layered LiNiO2: calculated and measured properties

Density: calculated: DFT-PBEsol 4.915 g/cm³; DFT-PBE 4.721 g/cm³; DFT (r2SCAN) 4.894 g/cm³ | lab: 4.8 g/cm³ (layered, theoretical (crystallographic) density)
Lattice constant a: calculated: DFT-PBE 2.895 Å; DFT-PBEsol 2.858 Å; DFT (r2SCAN) 2.856 Å | lab: 2.878 Å (α-NaFeO2 type); 2.886 Å (α-NaFeO2 type)
Formation energy: calculated: DFT-PBEsol -1.357 eV/atom | lab: -593.2 kJ/mol, or -1.537 eV/atom (formation enthalpy, powder, 298 K, high-temperature oxide melt drop solution calorimetry)
Band gap: calculated: HSE03 0.00 eV; WC 0.00 eV; DFT-PBEsol 0.00 eV; TPSS 0.00 eV; DFT (r2SCAN) 0.00 eV; DFT-PBE 0.00 eV; DFT (LDA) 0.00 eV; revPBE 0.00 eV; PW91 0.00 eV; SCAN 0.00 eV | lab: 0.4 eV (powder)
Lattice constant c: calculated: DFT-PBE 14.19 Å; DFT (r2SCAN) 14.07 Å; DFT-PBEsol 13.99 Å | lab: 14.18 Å (layered, hexagonal); 14.19 Å (α-NaFeO2 type)